Calculated properties

| crystal | symmetry | theory | crystal density [g/cm3] | average nearest-neighbor distance [Å] | a [Å] | mean distance d<sub>avg</sub> of the 8 nearest atoms from the Ag site [Å] | measured |
|---|---|---|---|---|---|---|---|
| Ag<sub>2</sub>LiGe | Fm-3m, No. 225 | PBEsol | 7.821 | 2.731 | 6.306 | 2.731 | a = 6.326 Å (diffraction) |